Computed values

crystal	symmetry	case	experiment	functional	mean atomic volume [Å^3/atom]
BaBiCuF7	P-1	-	-	r2SCAN	14.9
Al2RuO5	C2/c	-	-	r2SCAN	9.2
MnCrTa2N2	P4mm	-	-	r2SCAN	11.5
V3Ge2	P4/mbm	no spin	-	r2SCAN	13.9
AsF	P21	-	-	r2SCAN+rVV10	18.4
Bi2IrO7	C2/c	-	-	r2SCAN+rVV10	12.4
SnSe3	P1	-	-	r2SCAN+rVV10	27.3
Hf2Ti2Pd	I4/mmm	-	-	r2SCAN	18.6
MoPdAg2	C2/m	-	-	r2SCAN	16.2
CuV3Se6	P-1	-	-	r2SCAN	20.6
Ti2Mn3Sb	P-3m1	-	-	revTPSS	13.5
PtAlNbO6	P312	-	-	r2SCAN	10.3
RhSb2	Pnnm	-	RhSb2 (P21/c): volume = 21.58 Å³/atom (diffraction)	r2SCAN+rVV10	22.0
ZnAlGeN3	I-42d	-	-	r2SCAN	11.0
V2CoRuGeAs	P21/m	-	-	r2SCAN	13.7
V2P	P-62m	-	-	r2SCAN	12.5